r2SCAN predicts that Al₅N₃PAs in R3m (15 GPa) has a cell length a of 3.027 Å, a c lattice constant of 47.01 Å, a D_calc of 3.777 g cm⁻³, a nearest-neighbor distance averaged over all atoms of 1.998 Å, a shortest P–X distance (X in the first shell) of 2.229 Å and a longest P bond length in the first coordination shell of 2.399 Å.
HSE06 gives aluminum gold oxide (AlAu₃O₆) in C2/m (ε = +1% along [010], all other strain components zero) a calculated band gap of 2.3 eV.
r2SCAN predicts that TaNO in C2/m ((100) plane strained biaxially by -1.6%) has a strain energy of 8.289 meV/atom and an average in-plane stress (tensile positive) of -5.931 GPa.
PBEsol predicts that intermetallic Co₅Ni₄ in I4/mmm has a ΔHf of 0.0 eV atom⁻¹.
rev-vdW-DF2 gives HfVSnS6 in P3m1 (spins ferromagnetic) a cell length a of 3.540 Å, a c lattice constant of 17.23 Å, a D_calc of 4.801 g cm⁻³ and a nearest-neighbor distance averaged over all atoms of 2.503 Å.
PET-OMat-S (machine-learned potential) predicts that intermetallic PtAu₃Pd₃Al in C2/c has a V/N of 16 Å³ per atom.
rVV10 gives C₃H₆N₈ in P1̄ ((001) plane strained biaxially by -1%) a strain energy of 0.275 meV/atom and an average in-plane stress (tensile positive) of -0.534 GPa.
HSE06+D3 gives CF₄ in Cmc2₁ a conduction-band effective mass of 0.68 mₑ.
PBEsol gives ZrTiO4 in I41md (at 12 GPa) a cell length a of 6.548 Å, a c lattice constant of 6.134 Å, a D_calc of 5.129 g cm⁻³, a nearest-neighbor distance averaged over all atoms of 1.938 Å, a shortest Zr–X distance (X in the first shell) of 2.019 Å and a longest Zr bond length in the first coordination shell of 2.074 Å. In the lab, ZrTiO4 (orthorhombic, Pbcn) at ambient pressure shows a density of 5.15 g/cm³ (theoretical density from unit cell).
LDA predicts that La2Zn17 in R-3m has a density of states within about 0.4 eV of the Fermi energy of 0.273 states/eV per atom.
PBEsol+DMFT gives ZrRuCo4 in F-43m a maximum PM-phase persistent d-shell moment of 0.554 μB, a max. d-shell μ_inst of 1.561 μB and a quasiparticle mass renormalization of 1.743.
r2SCAN gives strontium vanadium antimonide (SrVSb₂) in R3̄m a D_calc of 5.668 g cm⁻³, a nearest-neighbor distance averaged over all atoms of 2.931 Å, a cell length a of 4.190 Å, a c lattice constant of 22.09 Å and a mean distance d_avg of the 6 nearest atoms from the V site of 2.804 Å.
PBEsol predicts that Y4Zn3Ga in R-3m (+2.4% uniaxial strain along [1-100]) has a density of states within about 0.2 eV of the Fermi energy of 0.947 states/eV per atom, a strain energy of 3.777 meV/atom and an applied uniaxial stress (σ > 0 for tension) of 2.291 GPa.
HSE06 predicts that ruthenium iridium cobalt silicide (Ru₄IrCoSi₂) in P4̄m2 has a density of states within about 0.2 eV of the Fermi energy of 0.279 states/eV per atom, a spin polarization ratio near the Fermi energy of 2.29 % and a highest spin moment of any atom of 2.130 μB.
PBEsol gives NiCr2SnO6 in R3 (-0.75% biaxial strain in the (11-20) plane) a highest spin moment of any atom of 2.788 μB, a strain energy of 1.280 meV/atom and an average in-plane stress (tensile positive) of -2.394 GPa.
rVV10 gives N in P42/mnm (at 2 GPa) a calculated minimum direct band gap of 6.493 eV. Experiment gives N2 (Pa-3) an optical gap of 8.5 eV (film, 6 K, VUV absorption).
PBEsol gives intermetallic Nb₈Ti in I4/mmm ((100) plane strained biaxially by -1.2%) a density of states within about 0.2 eV of the Fermi energy of 1.523 states/eV per atom, a strain energy of 4.021 meV/atom and an average in-plane stress (tensile positive) of -3.220 GPa.
PBEsol predicts that intermetallic Ta₂V₃Rh in R3̄m has a ΔHf of -0.3 eV atom⁻¹.
r2SCAN predicts that intermetallic V₄W₅ in C2/m has a cell length a of 9.322 Å, a b lattice parameter of 4.343 Å, a c lattice constant of 8.021 Å, a D_calc of 14.09 g cm⁻³, a nearest-neighbor distance averaged over all atoms of 2.659 Å and a conventional unit-cell parameter β of 125.4 deg.
WC+SOC gives intermetallic NiAu in Pm3̄m (lattice fixed to that of PdAu) a calculated band gap of 0.0 eV.
AM05 predicts that pavonite (AgBi₃S₅) ((100) plane strained biaxially by -1.5%) has a calculated minimum direct band gap of 0.550 eV. Experiment gives unstrained AgBi3S5 (C2/m) a band gap of 0.6 eV (polycrystal, 295 K, diffuse reflectance absorption edge).
LDA gives C₁₆H₄Cl₄N₄ in P1̄ (1 GPa) a calculated band gap of 1.5 eV.
AM05 predicts that USAs in P4/nmm has a net spin moment of 0.7 μB/atom. When it is measured, the saturation moment per atom is 0.39 μB (4.2 K, spontaneous moment from easy-axis magnetisation).
HSE06 gives intermetallic FePt₃Ni₂ in P1 (ordered, space group P1) (remark: doubtful: it includes the strain energy of another functional's geometry) an E − E(C2/m ordering) of -17.07 meV/atom.
r²SCAN+D4 predicts that CH7N7O4 in Pc (+1.5% biaxial strain in the (001) plane) has a calculated minimum direct band gap of 2.810 eV.
MACE-MPA-0 (machine-learned potential) predicts that calcium niobium oxide (Ca₂Nb₂O₇) in C2/m has a V/N of 17 Å³ per atom. Experimentally, Ca2Nb2O7 (Pna21) has a volume of 12.72 Å³/atom (diffraction).
TASK gives Hf₂SnSSe₅ in P3m1 a calculated band gap of 1.2 eV.
HSE06 predicts that CaPdGa in P21/c has a ΔHf of -0.8 eV atom⁻¹.
HSE06 gives intermetallic Fe₅Co₂Ni in R3m ((0001) plane strained biaxially by +1.2%) a density of states within about 0.2 eV of the Fermi energy of 0.249 states/eV per atom, a spin polarization ratio near the Fermi energy of -8.05 % and a highest spin moment of any atom of 3.282 μB.
PBEsol gives lithium zinc scandium oxide (LiZn₂ScO₄) in I4̄ an E − E(I4̄2m ordering) of -0.764 meV/atom.
rev-vdW-DF2 gives C15H7Cl2N4O2 in P21/c an orientationally averaged effective hole mass (harmonic average) of 1.220 mₑ.
r²SCAN+SOC predicts that tin zinc telluride (Sn₃ZnTe₄) in R3̄m (remark: doubtful: it includes the strain energy of another functional's geometry) has a ΔHf of -0.2 eV atom⁻¹.